{"formula": "2H-CuInO2", "sg": "P63/mmc", "case": "strained +2.4% in shear between [11-20] and [0001]", "lab value": "unstrained CuInO2 (3-layer polytype, R-3m): highest zone-centre phonon = 678 cm⁻¹ (powder, Raman)", "xc": "r2SCAN", "remark": "without LO-TO splitting", "highest Γ-point phonon frequency [1/cm]": 723}
{"formula": "InGaSe2", "case": "free-standing 2D crystal", "xc": "LDA", "valence band maximum below the vacuum level [eV]": 6.13}
{"formula": "rhombohedral Al3Ga2P3Sb2", "sg": "R3m", "xc": "SevenNet-l3i5 (machine-learned potential)", "lowest optical phonon frequency at Γ (imaginary shown as negative) [1/cm]": 42.32}
{"formula": "trigonal Hf4Nb2CN5", "sg": "P-3m1", "xc": "r2SCAN", "average DOS within approximately ±0.4 eV of the Fermi level [states/eV per atom]": 0.221}
{"formula": "rhombohedral Al8P7As", "sg": "R3m", "case": "-1.5% biaxial strain parallel to (0001)", "xc": "PBE", "effective mass of electrons [m₀]": 0.33}
{"formula": "cubic TiSiO4", "sg": "F-43m", "xc": "SevenNet-0+D3(BJ) (machine-learned potential)", "GH [GPa]": 23.83, "modulus of elasticity (Hill average) [GPa]": 67.02, "elastic constant C11 [GPa]": 139.6, "elastic constant C12 [GPa]": 108.3, "elastic constant C44 [GPa]": 31.60, "Hill-averaged Poisson ratio": 0.406}
{"formula": "LuScO3", "sg": "P3m1", "xc": "LDA", "calculated minimum direct band gap [eV]": 3.899}
{"formula": "monoclinic W3MoGeSi7", "sg": "Cm", "case": "+2.4% biaxial strain parallel to (001)", "xc": "r2SCAN", "average DOS within approximately ±0.4 eV of the Fermi level [states/eV per atom]": 0.134, "mean biaxial stress (tension positive) [GPa]": 11.65}
{"formula": "CaZn2BiSb", "sg": "Pmmm", "xc": "PET-OMAD-S (machine-learned potential)", "heat of formation [eV atom⁻¹]": -0.04}
{"formula": "orthorhombic InGaAs2", "sg": "Aem2", "case": "-1% strain applied along the [001] axis", "xc": "r2SCAN", "elastic strain energy [meV per atom]": 0.535, "σ_uniaxial (tensile > 0) [GPa]": -0.642}
{"formula": "orthorhombic HfTaNbZrO8", "sg": "Cmm2", "case": "+2% strain applied along the [100] axis", "xc": "r2SCAN", "calculated band gap Eg [eV]": 0.00}
{"formula": "trigonal HfMoN2", "sg": "P-3m1", "case": "+1.6% biaxial strain parallel to (10-10)", "xc": "PBE", "elastic strain energy [meV per atom]": 10.95, "mean biaxial stress (tension positive) [GPa]": 9.651}